First-principles data

tetragonal Au₄NbMg₃ [P4/mmm], under biaxial strain of +2% in the (001) plane, other dimensions fixed
functional: WC
electronic DOS in a window of about ±0.2 eV centered on the Fermi energy: 0.438 states/eV per atom

rhombohedral AgCo₄Ti₃ [R3̄m], constrained to the Ti₃Co₄Cu lattice
functional: DFT-r2SCAN
electronic DOS in a window of about ±0.2 eV centered on the Fermi energy: 0.705 states/eV per atom
G_Hill: 62.27 GPa
Young's modulus (Voigt–Reuss–Hill average): 172.1 GPa
elastic tensor component C11: 362.5 GPa
elastic tensor component C12: 201.6 GPa
elastic tensor component C13: 174.3 GPa

monoclinic WNb₂SiGe₅ [C2]
functional: DFT (LDA)
electronic DOS in a window of about ±0.2 eV centered on the Fermi energy: 0.345 states/eV per atom

tetragonal Al₄Co₅ [I4/mmm], -1.5% isotropic strain within the (001) plane
functional: DFT-r2SCAN
electronic DOS in a window of about ±0.2 eV centered on the Fermi energy: 0.703 states/eV per atom
spin polarisation of the electronic states near the Fermi level: -38.45 %
largest on-site spin moment: 1.263 μ_B

TaV2C2 [R-3m], +1.6% biaxial strain in the (11-20) plane, other dimensions held
functional: DFT-PBEsol
electronic DOS in a window of about ±0.2 eV centered on the Fermi energy: 0.565 states/eV per atom
total energy per atom referenced to zero strain: 9.509 meV per atom
mean in-plane normal stress in the tension-positive convention: 9.124 GPa

rhombohedral Sn₃Ge₃Pb₂ [R3m]
functional: DFT-r2SCAN
electronic DOS in a window of about ±0.2 eV centered on the Fermi energy: 0.104 states/eV per atom

tetragonal MnLiAs [P4/nmm]
functional: DFT-r2SCAN
remark: not the ground state; doubtful: it relaxed to a cell whose proportions differ from the given one's by over 8%
electronic DOS in a window of about ±0.2 eV centered on the Fermi energy: 0.242 states/eV per atom
spin polarisation of the electronic states near the Fermi level: -37.91 %
largest on-site spin moment: 4.462 μ_B
orbital moment m_orb of the most strongly magnetic element: 0.006 μ_B
measured: MnLiAs (tetragonal, antiferromagnetic, P4/nmm): ordered moment = 3.72 μB (for Mn, 1.6 K, neutron powder diffraction)

CsCl-type PuTe
functional: DFT-PBEsol
electronic DOS in a window of about ±0.2 eV centered on the Fermi energy: 2.208 states/eV per atom
mean carrier speed at the Fermi energy: 0.893 10⁵ m/s
spin polarisation of the electronic states near the Fermi level: 94.31 %
G_Hill: 38.26 GPa
Young's modulus (Voigt–Reuss–Hill average): 96.49 GPa
elastic tensor component C11: 116.5 GPa